First-principles data

* HoRh2 [Fd-3m]: optB88-vdW E$_{form}$ -0.80 eV atom⁻¹
* Ag2CrO4 [Pnma]: HSE06 hybrid DFT E$_{form}$ -0.90 eV atom⁻¹ [measured: formation enthalpy -731.5 kJ/mol, or -1.083 eV/atom (298 K, Barin's thermochemical tables)]